Computed values

Task: estimate the DFT-r2SCAN result for trigonal As2GeSn2 (P-3m1).
Answer: volume per atom 28.8 Å3/atom

Q: What does DFT-r2SCAN give for LiHS (P4/nmm)?
A: The volume per atom is 17.1 Å3/atom.
In the lab, LiHS (Ama2) shows a volume of 15.90 Å³/atom (diffraction).

Q: What does r2SCAN+rVV10 give for monoclinic potassium hexachloroniobate(V) (Cc)?
A: The net spin moment is 0.00 μ_B/atom.

Q: What does r2SCAN+U give for monoclinic Li2MoNiO4 (C2/c)?
A: The net spin moment is 0.00 μ_B/atom.

Q: What does the Bethe-Salpeter equation (on r2SCAN's bands) give for rhombohedral KLu2NaO4 (R-3m)?
A: The S1 exciton binding energy (BSE) is 0.472 eV, the first bright exciton energy above S1 is 0.000 meV, the energy of the first non-dark singlet exciton relative to the lowest singlet is 0.000 meV, the total oscillator strength of the first bright excitonic transition is 2.78 per nm³ and the first bright exciton's oscillator strength in its most strongly absorbed polarisation is 4.2 per nm³.

Task: estimate the DFT-HSE06 result for trigonal CaO7W2 (P312).
Answer: volume per atom 23.3 Å3/atom

Task: estimate the DFT-r2SCAN result for trigonal F6Mn2V (P-31m).
Answer: computed smallest direct band-gap energy Eg,dir 2.01 eV

Q: What does DFT-r2SCAN give for hexagonal BCeNi4 (P6/mmm) (non-spin-polarized)?
A: The modulus of rigidity is 77 GPa and the modulus of elasticity is 202 GPa.

Q: What does r2SCANh give for K2Hg(NO3)4 (P-421c) (no spin)?
A: The computed bandgap energy is 4.72 eV.

Q: What does G0W0@r2SCAN give for orthorhombic BCsK2O3 (Pmmn)?
A: The computed Eg,dir − Eg (G0W0, no excitonic effects) is 0.14 eV.

Q: What does DFT-PBE give for Cs2MoO4 (Fddd)?
A: The net spin moment is 0.00 μ_B/atom.

Q: What does DFT-PBE give for orthorhombic AuKTe (Pmc21)?
A: The computed bandgap energy is 0.06 eV.